Computed values

r²SCAN run on LaCo2As2 in I4/mmm finished: net spin moment = 0.40 μB/atom [experiment: saturation moment per atom 0.2 μB (single crystal, 2 K, magnetization against field)]
r²SCAN run on F6 K2 Na1 Tl1 in Fm-3m finished: net spin moment = 0.00 μB/atom
r2SCAN+U run on Mn3 O6 Te1 in R-3 finished: net spin moment = 0.00 μB/atom
r²SCAN run on ErReSi in Cmcm (remark: 4f moments left out) finished: net spin moment = 0.00 μB/atom
r2SCAN+U run on Cl4 K2 Mn1 in I-42m finished: net spin moment = 0.71 μB/atom
GGA-PBE run on YPdSn in P-62m finished: net spin moment = 0.00 μB/atom
r2SCAN+U run on Ca1 Mo1 O3 in P-1 finished: net spin moment = 0.00 μB/atom
HSE run on As5 Li1 O12 in P-31m finished: net spin moment = 0.00 μB/atom
GGA-PBE run on Gd6 Mg2 Zn1 in Immm finished: net spin moment = 0.00 μB/atom
r²SCAN run on Cl2 Rb1 Tl1 in Fd-3m finished: net spin moment = 0.00 μB/atom
r2SCAN+rVV10 run on Br1 Cl3 Cr2 in Pm finished: net spin moment = 0.00 μB/atom
r2SCAN+rVV10 run on Na5 Te3 in I4/m finished: net spin moment = 0.00 μB/atom
r²SCAN run on Ar2 F6 In1 Lu1 in Fm-3m finished: net spin moment = 0.00 μB/atom
r²SCAN run on CaBe(CO3)2 in I-42d finished: net spin moment = 0.00 μB/atom
r²SCAN run on F6 Rb1 Ta1 in R-3m finished: net spin moment = 0.00 μB/atom
PBE0 run on La2 O6 Si1 Zn1 in R-3 finished: net spin moment = 0.00 μB/atom